PBEsol predicts that the point defect As_S in Al2CS in #160 (25% As) has a unit-cell parameter a of 3.456 Å, a unit cell dimension c of 18.26 Å, an average of the 4 shortest interatomic distances from the doping site of 2.391 Å and a relative change in volume per atom of 2.314 %.

r2SCAN predicts that SrCaZn4P4 in #12 (remark: doubtful) has an electron band mass of 0.33 m_0.

PBE predicts that a 2D sheet of Ge2CrMoTe6 has an avg. NN distance rNN of 2.622 Å, a separation of the outermost nuclei along the surface normal of 3.480 Å, a unit-cell parameter a of 6.961 Å, a Cr–neighbour distance averaged over the 6 closest atoms of 2.784 Å and a Mo–neighbour distance averaged over the 6 closest atoms of 2.833 Å.

PBE predicts that the (0001) facet of ilmenite-type NiTiO3 (13.8 Å film) has an avg. NN distance rNN of 1.894 Å, an extent of the slab's atomic coordinates along the surface normal of 11.67 Å and a shortest interatomic distance of 1.795 Å.

SevenNet-0 (machine-learned potential) gives Hg2GeSe4 in #5 an atomic volume of 28.7 Å³/atom. As measured, Hg2GeSe4 (I-4) has a volume of 25.87 Å³/atom (150 K, diffraction).

PBE predicts that the (110) facet of rock-salt PbSe (17.6 Å film) has a conduction band minimum below the vacuum level of 3.86 eV. When PbSe (Fm-3m) is measured, the electron affinity is 4.2 eV.

PBE+D3(BJ) predicts that SrMgO2 in #62 has a calculated energy gap of 3.15 eV.

MACE-MPA-0 (machine-learned potential) gives the (11-20) facet of HfNbC2 in #166 (9.7 Å film) a surface energy of 2.84 J/m2.

r2SCAN+SOC gives the (100) facet of Mo3Ag2 in #12 (6.8 Å film) a WF of 4.40 eV.

MACE-MPA-0+D3(BJ) (machine-learned potential) predicts that the (001) surface of rock-salt SrTe in Fm-3m (13.4 Å film) has a surface energy of 0.48 J/m2.

rigid-ion Morse (force field) predicts that ZrSnSiGeO8 in Pmmm (remark: doubtful: the cell and its end members may not have kept one structure) has a ΔH_mix relative to Sn2SiGeO8 (Pmmm) and Zr2SiGeO8 (Pmmm) of -8.960 meV atom⁻¹.

MACE-MPA-0 (machine-learned potential) gives GeC7 in #215 an enthalpy of mixing ΔH_mix with respect to pure Fd-3m carbon and Fd-3m germanium of 742.2 meV atom⁻¹.